{"formula": "SrLi intermetallic", "sg": "Pm-3m", "xc": "DFT (PBE)", "volume [Å³ per atom]": 38.1}
{"formula": "Sc2AgGeN4", "sg": "P-6m2", "case": "+1.5% shear strain between [0001] and [11-20]", "xc": "DFT (PBEsol)", "computed band gap [eV]": 0.00}
{"formula": "ScGaO3 (scandium gallium oxide)", "sg": "P63/mmc", "case": "-2.4% biaxial strain in the (11-20) plane", "xc": "LAK", "computed smallest direct gap [eV]": 4.249}
{"formula": "CoZnAsBr", "sg": "R3m", "case": "+2.4% biaxial strain in the (0001) plane, other dimensions held", "xc": "DFT (PBEsol)", "mean distance to the nearest neighbour [Å]": 2.339, "shortest distance from Br to its first shell of neighbours [Å]": 2.411, "longest distance from Br to its first shell of neighbours [Å]": 2.628}
{"formula": "Mo2SSe3", "sg": "Imm2", "case": "+1% biaxial strain in the (010) plane", "xc": "DFT-LDA", "computed band gap [eV]": 0.60}
{"formula": "TiMoGe2 (titanium molybdenum germanide)", "sg": "P-6m2", "xc": "SevenNet-l3i5 (machine-learned potential)", "volume [Å³ per atom]": 16.3}
{"formula": "1T-TaS2", "case": "at 8 GPa", "xc": "DFT-LDA", "volume [Å³ per atom]": 16.1, "experimental value": "TaS2 (Fmm2) at ambient pressure: volume 35.06 Å³/atom (diffraction)"}
{"formula": "MgZn3O4 (magnesium zinc oxide)", "sg": "I-42m", "case": "+3% biaxial strain in the (100) plane", "xc": "DFT (PBE)", "energy relative to the unstrained cell [meV/atom]": 6.333, "mean in-plane stress, positive in tension [GPa]": 2.683}
{"formula": "Ba2Si3Ge", "sg": "C2221", "xc": "DFT (PBEsol)", "formation energy [eV per atom]": -0.42}
{"formula": "HfZr2SnSe8 (hafnium zirconium tin selenide)", "sg": "I-4", "xc": "MACE-MPA-0 (machine-learned potential)", "formation energy [eV per atom]": -0.90}
{"formula": "Mg2GeO4", "sg": "P-3m1", "case": "+1.6% uniaxial strain along [11-20], other dimensions held", "xc": "PET-MAD-S 1.6+D3(BJ) (machine-learned potential)", "energy relative to the unstrained cell [meV/atom]": 1.574, "uniaxial stress, positive in tension [GPa]": 2.851}
{"formula": "face-centered cubic Au", "case": "-0.8% uniaxial strain along [001]", "xc": "DFT (PBEsol)", "density [g/cm³]": 19.24, "mean distance to the nearest neighbour [Å]": 2.880, "shortest distance from Au to its first shell of neighbours [Å]": 2.880, "longest distance from Au to its first shell of neighbours [Å]": 2.897, "mean transverse strain [%]": 0.386, "experimental value": "unstrained Au (fc cubic, Fm-3m): density 19.3 g/cm³ (293 K)"}
{"formula": "alpha-MoCl3", "sg": "C2/m", "case": "-1.2% biaxial strain in the (001) plane", "xc": "rVV10", "longest distance from Cl to its first shell of neighbours [Å]": 2.535, "strain normal to the (001) plane [%]": 0.772}
{"formula": "NaTlSb2Se4", "sg": "C2/m", "xc": "SevenNet-0 (machine-learned potential)", "lowest optical phonon at the zone centre (negative if imaginary) [cm⁻¹]": 30.78}
{"formula": "SrCaRu2O6 (strontium calcium ruthenium oxide)", "sg": "Imm2", "case": "+1.5% uniaxial strain along [100]", "xc": "SevenNet-l3i5 (machine-learned potential)", "energy relative to the unstrained cell [meV/atom]": 1.272, "uniaxial stress, positive in tension [GPa]": 2.215}
{"formula": "LiH (lithium hydride)", "sg": "Fm-3m", "xc": "DFT (PBEsol)", "static dielectric constant": 14.0, "experimental value": "static permittivity 13.2 (298 K, 6Li isotope)"}